DFT results

| crystal | space group | system | method | result | experimental value |
|---|---|---|---|---|---|
| tetragonal CeO<sub>2</sub> | I4<sub>1</sub>/amd | neutral fluorine interstitial (F<sub>i</sub>), 30-atom host supercell | revPBE+D3(BJ) | calculated widest DOS gap near the Fermi level E<sub>F</sub> 1.518 eV; calculated HOMO-LUMO gap 0.000 eV | undoped CeO2 (fluorite, Fm-3m): band gap = 3.25 eV (powder, diffuse reflectance) |
| tetragonal CdHgSnS<sub>4</sub> | I-4 | neutral antisite cadmium on the mercury sublattice (Cd<sub>Hg</sub>), 35-atom host supercell | DFT (PBEsol) | calculated widest DOS gap near the Fermi level E<sub>F</sub> 1.000 eV; calculated HOMO-LUMO gap 1.000 eV | - |
| GaAlAsSb | R3m | Ge substituting for As, under +2% of biaxial strain in the (0001) plane (on the ordered crystal's own axes), 1 in 7 | PW91 | calculated widest DOS gap near the Fermi level E<sub>F</sub> 0.324 eV; calculated HOMO-LUMO gap 0.000 eV | - |
| trigonal InGaAlN<sub>3</sub> | P3m1 | neutral nitrogen monovacancy (V<sub>N</sub>) (next to 1 Ga and 3 In), 36-atom host supercell | r²SCAN+D3(BJ) | calculated widest DOS gap near the Fermi level E<sub>F</sub> 1.260 eV; calculated HOMO-LUMO gap 0.000 eV | - |
| CsMgF3 | Pm-3m | In substituting for Mg, 25% In | DFT (r2SCAN) | calculated widest DOS gap near the Fermi level E<sub>F</sub> 3.443 eV; calculated HOMO-LUMO gap 0.365 eV | - |
| tetragonal ordered AlP<sub>0.5</sub>As<sub>0.5</sub> | P-4m2 | tellurium-on-arsenic substitution (Te<sub>As</sub>), 1-in-8 replacement | DFT (PBEsol) | calculated widest DOS gap near the Fermi level E<sub>F</sub> 0.919 eV; calculated HOMO-LUMO gap 0.000 eV | - |
| cubic ordered KI<sub>0.75</sub>Cl<sub>0.25</sub> | Pm-3m | neutral potassium monovacancy (V<sub>K</sub>) (next to 2 Cl and 4 I), 32-atom host supercell | hybrid DFT (HSE06) | calculated widest DOS gap near the Fermi level E<sub>F</sub> 4.889 eV; calculated HOMO-LUMO gap 0.123 eV; net spin magnetic moment per cell 1 μB; highest spin moment of any atom 0.106 μB | - |
| gray selenium (Se) | - | - | PBE+D3(BJ) | calculated widest DOS gap near the Fermi level E<sub>F</sub> 0.421 eV; calculated HOMO-LUMO gap 0.421 eV | band gap = 1.75 eV (300 K) |